Computed values

Nb7Ni (R-3m) (ε_[11-20] = +1%, uniaxial) was studied in DFT-HSE06, where its average DOS within approximately ±0.4 eV of the Fermi level equals 0.734 states/eV per atom, its E(ε) − E(0) equals 0.763 meV per atom and its uniaxial normal stress (compression negative) equals 1.526 GPa.

gallium(III) telluride (Fddd) was studied in DFT-PBEsol, where its average DOS within approximately ±0.4 eV of the Fermi level equals 0.556 states/eV per atom.

Nb8Ni3Pt (C2/m) was studied in DFT-HSE06, where its average DOS within approximately ±0.4 eV of the Fermi level equals 0.626 states/eV per atom.

Within vdW-DF-cx, Mg3RhO6 (R-3) (remark: doubtful: a missing or small moment may come from starting with too little spin, or none) is found to have an average DOS within approximately ±0.4 eV of the Fermi level of 0.641 states/eV per atom.

Within DFT-PBEsol, MnFe14Si (Cmmm) (ε_[100] = +0.75%, uniaxial) is found to have an average DOS within approximately ±0.4 eV of the Fermi level of 1.018 states/eV per atom, a spin polarisation in the vicinity of the Fermi level of 27.12 %, a largest on-site spin moment of 2.254 Bohr magnetons, an E(ε) − E(0) of 0.312 meV per atom and a uniaxial normal stress (compression negative) of 1.276 GPa.

Within MS-B86bl, Fe2AlB2 MAB phase (++− spin pattern) is found to have an average DOS within approximately ±0.4 eV of the Fermi level of 0.383 states/eV per atom, a spin polarisation in the vicinity of the Fermi level of 13.87 % and a largest on-site spin moment of 1.278 Bohr magnetons. In the lab, Fe2AlB2 (Cmmm) shows an ordered moment of 1.19 μB (powder, for Fe, 2 K, saturation magnetization per Fe atom).

Within rVV10, C10H4Sb2S2 (P2_1/c) is found to have an average DOS within approximately ±0.4 eV of the Fermi level of 0.097 states/eV per atom.

Sc5In3 (C2/m) was studied in DFT-PBEsol, where its average DOS within approximately ±0.4 eV of the Fermi level equals 1.119 states/eV per atom and its total energy with respect to the P4/mmm structure equals -12.20 meV per atom.